crystal & symmetry & case & experimental value & functional & result \\
\hline
CuTa & R3̄m & - & - & HSE12s & calculated band gap 0.00 eV \\
Ge₂Bi₂S₂Te₃ & R3m & -0.8% biaxial strain in the (0001) plane & - & rev-vdW-DF2 & calculated smallest direct gap 0.728 eV \\
GaIn₃Ba₂O₈ & P3 & - & - & HSE06 & calculated band gap 3.18 eV \\
AlSc₃Te₆ & R3̄ & - & - & PBEsol & calculated band gap 0.00 eV \\
ZnCdBeSe₃ & Imm2 & - & - & PET-OMAD-S (machine-learned potential) & lowest optical phonon at the zone centre (negative if imaginary) 50.19 cm⁻¹ \\
PbCdSn2Se4 & I4/mmm & on the lattice of PbCdSn2S4 & - & SCAN & density of states within about 0.2 eV of the Fermi level 0.065 states/eV per atom \\
C₇H₆FN₃O₄S₂ & P1 & +1.2% biaxial strain in the (001) plane & - & HSE06+D3 & longest distance from N to its first shell of neighbours 1.295 Å \\
RuMoNb₆ & Cmmm & - & - & r²SCAN & density of states within about 0.4 eV of the Fermi level 0.713 states/eV per atom; energy relative to the I4/mmm order -0.202 meV/atom \\
InBiTa2O8 & I-4 & - & - & PBEsol & formation energy -2.28 eV/atom \\
ZnTe & P6₄22 & -2% biaxial strain in the (10-10) plane & unstrained ZnTe (F-43m): electron mass 0.13 m_e & PBEsol & electron effective mass 0.06 m_e \\
Fe6Mn3PdNi2 & P4/mmm & - & - & SevenNet-0 (machine-learned potential) & shear modulus (Hill average) 82.12 GPa; Young's modulus (Hill average) 219.7 GPa; elastic constant C11 380.8 GPa; elastic constant C12 77.90 GPa; elastic constant C13 208.4 GPa; elastic constant C33 285.7 GPa \\
Sn₆Au₃Pd & P3m1 & - & - & SevenNet-0 (machine-learned potential) & volume 24.5 Å³/atom \\